Computed values

crystal; symmetry; case; experiment; theory; remark; result
InGaNAs; R3m; (11-20) surface, 5.6 Å film; -; PET-MAD-S 1.6 (machine-learned potential); -; surface energy σ 0.21 J m⁻²
AuGeLu(11-20) surface; No. 186; 4.3 Å film; -; r2SCAN; -; density of states within about 0.2 eV of the Fermi energy 0.354 states/eV per atom
ScVNO; R3m; (11-20) surface, 4.5 Å film; -; PBEsol; doubtful; density of states within about 0.2 eV of the Fermi energy 0.654 states/eV per atom
Ge; Cmcm; (001) surface, 19.8 Å film, hydrogen-capped; -; r2SCAN; -; VBM depth below vacuum 4.33 eV
Al2AsGaSb2(11-20) surface; No. 156; 8.6 Å film; -; PBE; -; "mean nearest-neighbour (NN) spacing 2.572 angstrom; separation of the film's two opposite outermost atomic planes 7.280 angstrom; closest atom–atom distance 2.448 angstrom"
AlAs6Ga5; No. 146; neutral Al vacancy (VAl), 48-atom cell; -; PBE; -; "mean outward displacement of first-shell atoms from the defect site -0.242 angstrom; maximum atomic displacement in the host lattice 0.281 angstrom"
gamma-InSe; No. 160; -; hole mass 0.73 m_e (3-layer polytype, in the basal plane, photoluminescence of acceptor levels); PBE+D3(BJ); doubtful: the gap is so narrow that the bands may be inverted; direction-averaged hole mass m_h (harmonic mean) 0.097 mₑ
Bi3SbTe6; No. 8; 2D form, 1 layer; -; PBEsol+D3; -; EA 4.40 eV
As6Ga5In; No. 156; -; -; GFN1-xTB (tight binding); -; volume per atom 24.2 A^3/atom
CaF2-type NiSi2(111) surface; -; 9.3 Å film; NiSi2 (Fm-3m): work function 5.03 eV; LDA; -; E_vac − E_F 4.59 eV
wurtzite BeO; -; neutral O vacancy (VO), 36-atom cell, Be-rich; -; MACE-MPA-0 (machine-learned potential); -; formation energy E_f 2.20 eV
O3S3Y4; No. 6; -; -; r2SCAN; -; computed band-gap energy 2.65 eV